crystal  space group  case  method  remark  highest phonon wavenumber at q = 0 (without LO–TO splitting) [cm⁻¹]  measured
ordered InAs$_{0.25}$Sb$_{0.75}$  Pmm2, #25  +2% biaxial strain in the (001) plane  vdW-DF2  without LO-TO splitting  165  -
SrCa$_4$CdSe$_6$  C2/m, #12  -1.2% biaxial strain in the (010) plane  DFT-PBEsol  without LO-TO splitting  236  -
HgSnS  Pmn2$_1$, #31  -  PET-OMAD-S (machine-learned potential)  without LO-TO splitting  246  -
CoSi  Pnma  +1% uniaxial strain along [010], other dimensions held  DFT-HSE06  without LO-TO splitting  457  unstrained CoSi (B20 cubic, P213): highest zone-centre phonon 423.4 cm⁻¹ (single crystal, 40 K, inelastic neutron scattering)
hexagonal C40 titanium disilicide  -  -  PET-MAD-S 1.6 (machine-learned potential)  without LO-TO splitting  386  -
WC-type NbN  P-6m2  +3.6% shear strain between [11-20] and [0001]  DFT-r2SCAN  without LO-TO splitting  570  -
Ti$_2$Ni$_3$  C2/m, #12  on the lattice of Ti2Au3  DFT-PBEsol  without LO-TO splitting  179  -
LaNi$_3$Cu$_2$  P6/mmm, #191  -2.4% biaxial strain in the (0001) plane  DFT-HSE06  without LO-TO splitting  285  -
InGaY2N4  R3m  -  PET-MAD-S 1.6 (machine-learned potential)  without LO-TO splitting  654  -
NbTa$_2$Ge$_2$Si$_4$  C222, #21  -  MACE-MPA-0 (machine-learned potential)  without LO-TO splitting  363  -
ordered CdS$_{0.2}$Te$_{0.8}$  R3m, #160  +0.8% uniaxial strain along [1-100]  DFT-HSE06  without LO-TO splitting  268  -
Sn6SiC  P3m1  +1.5% biaxial strain in the (0001) plane, other dimensions held  PET-OMat-S (machine-learned potential)  without LO-TO splitting  490  -
Cu$_3$VO$_3$Te  R3m, #160  -  LDA+U  without LO-TO splitting  772  -
Sc2In2GaN5  R-3m  -  MACE-MPA-0 (machine-learned potential)  without LO-TO splitting  547  -
Cr$_3$WSb$_8$  P422, #89  -3.6% biaxial strain in the (110) plane  PET-OMat-S (machine-learned potential)  without LO-TO splitting  281  -
BaPdIn$_2$  Cmcm, #63  -  DFT-PBEsol  without LO-TO splitting  162  -
Hg2ZnSeTe2  Cm  -  DFT-PBEsol  without LO-TO splitting  207  -
Al$_4$NPAs$_2$  Pm, #6  -  MACE-MPA-0 (machine-learned potential)  without LO-TO splitting  588  -
La$_5$YAu$_4$Ga$_2$  I4mm, #107  -  PET-OMat-S (machine-learned potential)  without LO-TO splitting  158  -
ordered Mg$_{0.5}$Zn$_{0.5}$BeS$_2$  P-42m, #111  -  SOGGA  without LO-TO splitting  565  -
barium hexafluorostannate (BaSnF6)  R-3m, No. 166  -  DFT-r2SCAN  without LO-TO splitting  585  -
ordered KNaSe$_{0.5}$Te$_{0.5}$  P4mm, #99  -  PET-MAD-S 1.6 (machine-learned potential)  without LO-TO splitting  207  -
NaAg$_3$SiSe$_4$  P-43m, #215  -  PET-OMAD-S (machine-learned potential)  without LO-TO splitting  369  -
TaNb$_3$CN$_3$  P3m1, #156  -  DFT-PBEsol  without LO-TO splitting  690  -